Computed values

[r2SCAN+rVV10] orthorhombic C₃H₇NS (space group P2₁2₁2₁, orthorhombic): gap slope with pressure = -83.7 meV/GPa, computed gap slope with log volume = 0.90 eV, computed least direct gap slope with log volume = 0.49 eV, hydrostatic bulk modulus = 10.8 GPa
[r2SCAN] orthorhombic BeSeO₃·H₂O (space group P2₁2₁2₁, orthorhombic): gap slope with pressure = -33.7 meV/GPa, computed gap slope with log volume = 0.85 eV, computed least direct gap slope with log volume = 0.85 eV, hydrostatic bulk modulus = 25.1 GPa
[r2SCAN] AgBi2S3Cl (space group P21/m): gap slope with pressure = -10.5 meV/GPa, computed gap slope with log volume = 0.53 eV, computed least direct gap slope with log volume = -0.41 eV, hydrostatic bulk modulus = 50.3 GPa
[r2SCAN+rVV10] triclinic NaP₁₅ (space group P1̄, triclinic): gap slope with pressure = -138 meV/GPa, computed gap slope with log volume = 2.67 eV, computed least direct gap slope with log volume = 2.03 eV, hydrostatic bulk modulus = 19.4 GPa
[r2SCAN] CuAl2O4 (space group I41/amd): gap slope with pressure = 10.1 meV/GPa, computed gap slope with log volume = -2.03 eV, computed least direct gap slope with log volume = -2.10 eV, log moment slope with log volume = -0.06, hydrostatic bulk modulus = 200 GPa
[r2SCAN+rVV10] monoclinic CrPSe₃S (space group C2/m, monoclinic): gap slope with pressure = -47.2 meV/GPa, computed gap slope with log volume = 1.08 eV, computed least direct gap slope with log volume = 1.08 eV, log moment slope with log volume = 0.13, hydrostatic bulk modulus = 22.8 GPa
[r2SCAN] monoclinic RbBS₃ (space group P2₁/c, monoclinic): gap slope with pressure = -4.8 meV/GPa, computed gap slope with log volume = 0.08 eV, computed least direct gap slope with log volume = -0.51 eV, hydrostatic bulk modulus = 16.9 GPa
[r2SCAN+U] hexagonal TmFeO₃ (space group P6₃cm, hexagonal) (remark: 4f levels left out; 4f moments left out): gap slope with pressure = -0.8 meV/GPa, computed gap slope with log volume = 0.15 eV, computed least direct gap slope with log volume = 0.33 eV, log moment slope with log volume = 0.09, hydrostatic bulk modulus = 180 GPa
[r2SCAN] tetragonal BiPaO₄ (space group I4₁/amd, tetragonal): gap slope with pressure = -1.2 meV/GPa, computed gap slope with log volume = 0.24 eV, computed least direct gap slope with log volume = -0.47 eV, hydrostatic bulk modulus = 196 GPa
[r2SCAN+rVV10] BaGa2Te4 (space group P4/nbm): gap slope with pressure = -126 meV/GPa, computed gap slope with log volume = 3.22 eV, computed least direct gap slope with log volume = 3.26 eV, hydrostatic bulk modulus = 25.5 GPa
[r2SCAN] Lu(SeO3)F (space group P21/m): gap slope with pressure = -110 meV/GPa, computed gap slope with log volume = 7.42 eV, computed least direct gap slope with log volume = 6.32 eV, hydrostatic bulk modulus = 67.1 GPa
[r2SCAN+rVV10] hexagonal GaTe: gap slope with pressure = -230 meV/GPa, computed gap slope with log volume = 5.24 eV, computed least direct gap slope with log volume = 0.55 eV, hydrostatic bulk modulus = 22.8 GPa [expt.: GaTe (C2/m): bulk modulus 30 GPa (lattice constants under pressure)]
[r2SCAN] orthorhombic InNb₂F₁₁ (space group Ibam, orthorhombic): gap slope with pressure = -604 meV/GPa, computed gap slope with log volume = 9.76 eV, computed least direct gap slope with log volume = 9.58 eV, hydrostatic bulk modulus = 16.1 GPa
[r2SCAN] leningradite PbCu₃V₂O₈Cl₂: gap slope with pressure = -10.1 meV/GPa, computed gap slope with log volume = 0.92 eV, computed least direct gap slope with log volume = 0.64 eV, log moment slope with log volume = 0.15, hydrostatic bulk modulus = 91.2 GPa
[r2SCAN] orthorhombic Sr₂La₆Cu₃TiO₁₆ (space group Cmmm, orthorhombic): gap slope with pressure = -1.0 meV/GPa, computed gap slope with log volume = 0.15 eV, computed least direct gap slope with log volume = 0.15 eV, log moment slope with log volume = 0.29, hydrostatic bulk modulus = 150 GPa
[r2SCAN+rVV10] triclinic C₄H₁₆Cl₂CuN₄O₈ (space group P1̄, triclinic): gap slope with pressure = 1.8 meV/GPa, computed gap slope with log volume = -0.03 eV, computed least direct gap slope with log volume = 1.15 eV, hydrostatic bulk modulus = 16.8 GPa